Simulation summary

Compound  Symmetry  Case  measured  Functional  Result
monoclinic Y3Ge3Br2  No. 12  -  -  r²SCAN+rVV10  formation energy -1.29 eV/atom
trigonal BaAg2Se2  No. 164  -  -  r²SCAN+rVV10  lowest optical vibration 42 cm⁻¹; highest vibration at Γ, with the longitudinal shift 173 cm⁻¹; total width of the hyperbolic ranges 13 cm⁻¹
orthorhombic KLiO  No. 64  -  -  hybrid DFT (HSE06)  net magnetic moment 0.00 μB/atom
tetragonal BaSn2SeI4  No. 140  -  -  r²SCAN+rVV10  formation energy -1.03 eV/atom
trigonal BaTlPbH  No. 156  -  -  hybrid DFT (HSE06)  density 8.01 g/cm³; energy above competing phases 69 meV/atom
tetragonal KB5C  No. 99  -  -  DFT (r2SCAN)  net magnetic moment 0.00 μB/atom
2H-WS2  No. 194  -  smallest direct gap = 1.98 eV (300 K, A exciton transition energy, exciton binding not added)  hybrid DFT (HSE06)  computed least direct gap 2.24 eV
cubic Na3Sb  No. 225  -  Na3Sb (P63/mmc): volume = 29.48 Å³/atom (diffraction)  DFT (r2SCAN)  volume 26.0 Å³/atom
LaMg2Sb2  P-3m1  -  -  DFT (r2SCAN)  volume 29.1 Å³/atom
cubic Y3In  No. 221  -  -  DFT (r2SCAN)  formation energy -0.34 eV/atom
orthorhombic BaPbBr3Cl  No. 31  -  -  DFT (r2SCAN)  formation energy -1.91 eV/atom
half-Heusler DyNiSb  -  -  -  DFT (r2SCAN)  formation energy -1.02 eV/atom
tetragonal BaFeO2F  No. 123  -  -  DFT (r2SCAN)  mean electron effective mass 11.95 m_e
tetragonal LiB3O5  No. 122  -  LiB3O5 (Pna21): volume = 9.02 Å³/atom (148 K, diffraction)  DFT (r2SCAN)  volume 12.9 Å³/atom
CuPS  C2221  -  -  DFT (r2SCAN)  density 4.08 g/cm³; cohesive energy 3.67 eV/atom
Cu2ZnSiTe4  I-4  temperature: 600, doping: 20  -  a relaxation time of 10 fs in r²SCAN with spin-orbit coupling  peak power factor with electrons at 600 K for 10 fs 16.2 μW/(cm K²); peak power factor with holes at 600 K for 10 fs 18.1 μW/(cm K²)
YTiGe  P4/nmm  -  volume = 20.85 Å³/atom (diffraction)  a learned potential, at 300 K with vibrations, on a structure that the potential relaxed and DFT didn't  volume at 300 K with vibrations by a learned potential 20.93 Å³ per atom
TlMnTe2  I-4m2  -  -  DFT (r2SCAN)  formation energy -0.35 eV/atom
monoclinic NdTiNbO6  No. 14  -  -  r²SCAN, of the electrons alone, at long wavelengths  refractive index 2.321; birefringence 0.170
ZnIn2S4  P21/m  -  -  DFT (r2SCAN)  net magnetic moment 0.00 μB/atom
cubic Li2PdAs  No. 216  -  -  anisotropic Eliashberg theory in r²SCAN  superconducting temperature by anisotropic Eliashberg theory in r2SCAN 3.9 K
orthorhombic YNiSi3  No. 65  -  -  r²SCAN, from the Fermi surface  mean plasma frequency 4.16 eV
Zn2H4C(CO3)2  Cm  -  -  DFT-PBEsol  computed band gap 3.81 eV
NaBe2P2  P-3m1  -  -  PBEsol with the coupling to phonons  Sommerfeld coefficient γ 6.06 mJ/(mol K²)